Within DFT-HSE06, CuMg2O3 [C2/m] is found to have a computed band gap E_g of 3.4 eV.
Within band alignment in G0W0 (on r2SCAN's bands), the (3-2-12) face of Sr6CaZr(BO3)6 [R-3] (remark: about 1.9 eV less on a face of like energy) is found to have an IP (G0W0, most stable surface) of 8.04 eV and a G0W0 electron affinity of the most stable surface of 0.62 eV.
Eu2BiO [I4/mcm] was studied in r2SCAN+rVV10, where its E_form equals -2.1 eV per atom.
The (001) face of Hf2NiGe2PS [P4/nmm] was studied in learned potential, on a structure that it relaxed and DFT didn't, where its H adsorption energy from a machine-learned potential (geometry optimized with that potential, not DFT) equals 1.01 eV, its CO adsorption energy E_ads by machine-learned force field (MLFF-optimised geometry, not re-optimised with DFT) equals -0.52 eV and its MLIP adsorption energy of H relative to that of CO (MLIP-relaxed structure, no DFT relaxation) equals 1.53 eV.
The (110) surface of Ag2CdSiTeSe3 [Cm] was studied in r2SCAN+rVV10, where its E_surf equals 0.5 J/m^2.
Na3Li(C2O4)2 [P1] was studied in r2SCAN+rVV10, where its modulus of rigidity equals 20 GPa and its Young's modulus equals 52 GPa.
Within r2SCAN+rVV10, Mg19Sb13 [P2/m] is found to have an incompressibility of 22 GPa.
Within DFT-r2SCAN, SrNd2Ga2O7 [P21/c] is found to have an incompressibility of 101 GPa.
Gd15TiO24 [C2] was studied in DFT-r2SCAN (remark: the magnetic order is undecided), where its site magnetic moment (max.) equals 6.85 μB, its saturation magnetic polarisation J_s equals 0.38 T and its energy advantage of parallel spin alignment over the best alternative arrangement equals -6 meV per magnetic atom.
The (100) face of PaO(BO3) [Pmma] was studied in r2SCAN+rVV10, where its ionisation energy equals 7.3 eV.
Within DFT-r2SCAN, TlIO3 [R3m] is found to have an atomic volume of 19 Å3/atom.
Sn2Ge7Si6 [C2221] was studied in r2SCAN+rVV10, where its D_calc equals 4.37 g/cc and its energy of cohesion equals 4.23 eV per atom.
Ta12MoO33 [C2] was studied in DFT-r2SCAN, where its computed band gap E_g equals 2.8 eV.
Fe3CoAl4 [P4/mmm] was studied in DFT-r2SCAN, where its atomic volume equals 12 Å3/atom.
Within DFT-PBEsol, Ti7O3 [P63] is found to have an atomic volume of 12 Å3/atom.
The (111) face of Hf2ZrTi2Os5Ir5Al5 [P4mm] was studied in DFT-r2SCAN, where its E_surf equals 2.5 J/m^2.
Within DFT-r2SCAN, BaIr4Sb12 [Im-3] is found to have an atomic volume of 25 Å3/atom.
Within DFT-r2SCAN, the (10-12) face of Ba2AlNbO6 [P63/mmc] (remark: may be polar) is found to have an E_surf of 1.3 J/m^2.
Within DFT-r2SCAN, Ge2Ir4O3 [R-3m] is found to have an atomic volume of 16 Å3/atom.
Ca4Tc5O20 [I41/a] was studied in DFT-r2SCAN, where its atomic volume equals 15 Å3/atom.
Within DFT-HSE06, CdBeSi2N4 [I-4] is found to have a computed smallest valence-to-conduction band separation at the same k-point of 4.97 eV, a computed fundamental gap including spin–orbit effects of 4.44 eV, a D_calc of 4.83 g/cc and an E_compound − E_competing phases of 213 meV/atom.
Measurements on NbO (Pm-3m) find a volume of 12.44 Å³/atom (diffraction). Within DFT-r2SCAN, NbO [Pm-3m] is found to have an atomic volume of 12 Å3/atom.
Within DFT-r2SCAN, VNiP [Pnma] is found to have a magnetic moment of 0.0 μB per atom.
Within HSE06 with spin-orbit coupling, LiInOF2 [Pnma] is found to have a computed band gap E_g of 4.6 eV.
Nb3MoTe6OF23 [P1] was studied in DD-r2SCANH with spin-orbit coupling, where its computed band gap E_g equals 3.7 eV.
AgAlP2S6 [C2] was studied in DFT-HSE06, where its computed smallest valence-to-conduction band separation at the same k-point equals 3.17 eV.
Ta3VNi2 [Fmm2] was studied in DFT-r2SCAN, where its E_form equals -0.2 eV per atom.
Within DFT-r2SCAN, the (114) face of TiAl3-type TaPt3 is found to have an E_surf of 2.3 J/m^2.
Experimentally, LaCoO3 (R-3c) has a Young's modulus of 83 GPa (ceramic). Within DFT-r2SCAN, LaCoO3 [P21/m] is found to have a modulus of rigidity of 54 GPa and a Young's modulus of 146 GPa.
La4Au2Bi [I-42d] was studied in r2SCAN+rVV10, where its incompressibility equals 50 GPa.
Co2VF6 [P42/mnm] (element: Co) was studied in r2SCAN+U+V (U and V by linear response), where its largest atomic magnetic moment from r²SCAN+U+V equals 2.66 μB.
The (10-14) surface of Ca4MgTe5 [R-3m] was studied in r2SCAN+rVV10, where its E_surf equals 0.7 J/m^2.